Computed values

compound, space group, experiment, functional, result
K4Nb2S11, No. 29, "volume 25.87 Å³/atom (293 K, diffraction)", HSE06+D3, atomic volume 24.4 Å³/atom
EuGa2Se4, No. 70, "a = 12.736, b = 21.336, c = 21.579 Å (diffraction, on the paper's own axes)", revPBE, cell parameter a 13.048 Å; b lattice parameter 21.810 Å; unit-cell edge length c 22.204 Å